DFT results

- cubic Pt₃Al in Pm3̄m: HISS+SOC calculated bandgap energy 0.00 eV
- cubic RbMgCl₃: HSEsol+SOC calculated bandgap energy 5.58 eV
- V2CSi in Pmn21: HSE06 calculated bandgap energy 0.00 eV
- 2H-SiC in P6₃mc: HSE06 calculated bandgap energy 3.30 eV [experiment: band gap 3.3 eV (2H)]
- orthorhombic TaV₂Mn in Immm: r²SCAN+rVV10 calculated bandgap energy 0.00 eV
- tetragonal MgZnHg₂S₄ in I4̄2m, at the lattice parameters of MgCdHg₂S₄: HISS calculated bandgap energy 2.14 eV
- Hf2SSe2Te in P3m1: LAK calculated bandgap energy 0.00 eV
- stannite Cu₂HgSnS₄, ε_biax = -0.75% in the (001) plane: r²SCAN calculated bandgap energy 0.00 eV [experiment: unstrained Cu2HgSnS4 (I-42m): optical gap 0.9 eV (at an unstated temperature)]
- Zr3SiO8 in I-42m, on the lattice of Zr3GeO8: HSE06 calculated bandgap energy 5.57 eV
- HfSSe in P3m1: PBEsol0 calculated bandgap energy 1.69 eV
- hexagonal TiGe in P6₃/mmc: HISS+SOC calculated bandgap energy 0.00 eV
- β-Sn, uniaxial strain ε = -1.5% along [110]: HSE06 calculated bandgap energy 0.00 eV [experiment: unstrained Sn (I41/amd): band gap 0 eV (a metal, no gap)]